Calculated properties

monoclinic scandium gallium aluminum nitride ScGa₂AlN₄ (Pm) (at 6 GPa) was studied in GGA-PBEsol, where its CBM effective mass equals 0.29 m₀.
When unstrained Cu2ZnGeSe4 (I-42m) is measured, the volume is 21.73 Å³/atom (diffraction). orthorhombic CZGSe (Pmn2₁) (+1.6% biaxial strain in the (100) plane) was studied in GGA-PBEsol, where its cell volume per atom equals 21.8 Å3/atom.
Within HSE, CsKMoOF5 (Imm2) (-2% biaxial strain in the (010) plane) is found to have a lattice parameter a of 6.248 angstrom, a cell length b of 6.406 angstrom, a c lattice constant of 9.075 angstrom, a crystal density of 3.465 g/cm^3, an average distance from each atom to its closest neighbor of 2.133 angstrom and a shortest bond length from Cs to its first coordination sphere of 3.120 angstrom.
Within r²SCAN, rhombohedral cadmium hafnium oxide Cd₂Hf₇O₁₆ (R3̄) (remark: doubtful) is found to have a directional harmonic mean hole mass ⟨1/m_h*⟩⁻¹ of 6.632 m₀.
monoclinic AgGe₂P₃ (Cc) was studied in GGA-PBEsol, where its cell volume per atom equals 20.7 Å3/atom.
C14H8O2 (P21/c) was studied in HSE06+D3, where its shortest bond length from O to its first coordination sphere equals 1.225 angstrom and its distance from O to its farthest first-shell neighbor equals 1.225 angstrom.
rhombohedral barium lead scandium oxide BaPb₂Sc₄O₉ (R3̄m) was studied in r²SCAN, where its CBM effective mass equals 0.37 m₀.
cubic hafnium cobalt carbide Hf₂Co₆C (Fm3̄m) (spins alternating (111) planes) was studied in GGA-PBEsol, where its cell volume per atom equals 11.2 Å3/atom.
tetragonal intermetallic RhAgIr₆ (P4/mmm) was studied in HSE, where its softest optical mode frequency at q = 0 (negative if unstable) equals 97.02 cm^-1.
Within MS2, trigonal sodium lithium scandium sulfide NaLiSc₂S₄ (P3m1) (-4.5% biaxial strain in the (0001) plane, other dimensions held) is found to have a directional harmonic mean hole mass ⟨1/m_h*⟩⁻¹ of 0.506 m₀.
rhombohedral intermetallic BaCa₃Rh₆Cu₂ (R3m) (-3.6% uniaxial strain along [0001]) was studied in HSE, where its cell volume per atom equals 17.7 Å3/atom.
Within r²SCAN, monoclinic potassium aluminum indium antimonide K₂AlInSb₂ (Cm) is found to have a Debye temperature derived from elastic moduli of 165.2 K.